First-principles data

Task: estimate the r2SCAN+D4 result for trigonal Nb2Te6Zr (space group P-31m).
Answer: calculated band gap Eg 0.00 eV

Task: estimate the DFT-HSE06 result for Ge3SiO8 (space group Cmmm).
Answer: calculated band gap Eg 4.44 eV

Task: estimate the DFT-r2SCAN result for metacinnabar (HgS).
Answer: calculated band gap Eg 0.00 eV
When HgS (F-43m) is measured, the optical gap is 0.54 eV (film, absorption edge from transmission and reflection).

Q: What does r2SCAN+rVV10 give for trigonal LuMg2S3 (space group P-3m1)?
A: The calculated band gap Eg is 0.00 eV.

Q: What does DFT-HSE06 give for alpha-SnTe?
A: The calculated band gap Eg is 0.49 eV.
Experimentally, SnTe (phase not stated) has a band gap of 0.3 eV (4.2 K, direct, band order inverted at L).

Task: estimate the r2SCAN+U result for K4Ti9O20 (space group C2).
Answer: calculated band gap Eg 3.58 eV

Task: estimate the DD-r2SCANH with spin-orbit coupling result for orthorhombic Zn5(CN2)4(OH)F (space group Imm2).
Answer: calculated band gap Eg 5.58 eV

Q: What does DFT-r2SCAN give for tetragonal Al6CoZn2 (space group I4/mmm)?
A: The calculated band gap Eg is 0.00 eV.

Q: What does DFT-HSE06 give for Cu2Ta2TeSe3 (space group P3m1)?
A: The calculated band gap Eg is 0.32 eV.

Q: What does DD-r2SCANH with spin-orbit coupling give for monoclinic Hg2O4W (space group C2/c)?
A: The calculated band gap Eg is 3.46 eV.

Q: What does r2SCAN+rVV10 give for triclinic CrS3Si (space group P-1)?
A: The calculated band gap Eg is 0.50 eV.

Q: What does r2SCANh give for monoclinic NdO6TaTi (space group C2) (remark: 4f levels left out)?
A: The calculated band gap Eg is 4.83 eV.

Task: estimate the r2SCAN+rVV10 result for tetragonal GeSe2 (space group P4_2/nmc).
Answer: calculated band gap Eg 0.48 eV
As measured, GeSe2 (amorphous) has an optical gap of 2.1 eV (298 K).

Task: estimate the DFT-r2SCAN result for monoclinic O3Pu (space group C2/c).
Answer: calculated band gap Eg 0.77 eV

Q: What does DFT-HSE06 give for rhombohedral C6MgN6O6Sr2 (space group R-3)?
A: The calculated band gap Eg is 5.80 eV.

Q: What does DFT-HSE06 give for MgAlAsSe (space group Pmm2)?
A: The calculated band gap Eg is 2.40 eV.

Task: estimate the DD-r2SCANH with spin-orbit coupling result for orthorhombic LaO3Sc.
Answer: calculated band gap Eg 6.64 eV
Measurements on LaO3Sc (Pnma) find a band gap of 6.0 eV (onset of optical conductivity).

Task: estimate the DFT-HSE06 result for triclinic GeHfO5Pb (space group P-1).
Answer: calculated band gap Eg 4.55 eV

Task: estimate the DFT-HSE06 result for trigonal O13Si4Ta2 (space group P321).
Answer: calculated band gap Eg 6.25 eV

Task: estimate the DFT-r2SCAN result for rhombohedral B2KO6Ta (space group R-3c) (treated as non-magnetic).
Answer: calculated band gap Eg 3.96 eV

Task: estimate the r2SCANh result for orthorhombic BaOSZn (space group Cmcm).
Answer: calculated band gap Eg 3.34 eV
Measurements on it find an optical gap of 3.9 eV (give or take 0.3, at an unstated temperature, by diffuse-reflectance spectroscopy).

Task: estimate the DFT-r2SCAN result for trigonal As2CuLaZn (space group P3m1).
Answer: calculated band gap Eg 0.29 eV

Task: estimate the DFT-HSE06 result for monoclinic As8Cs8KYZr3 (space group C2).
Answer: calculated band gap Eg 1.41 eV

Task: estimate the DD-r2SCANH with spin-orbit coupling result for orthorhombic Bi2O7Ti2 (space group P2_12_12_1).
Answer: calculated band gap Eg 3.73 eV
Experiment gives Bi2O7Ti2 (Fd-3m) a band gap of 2.9 eV (powder).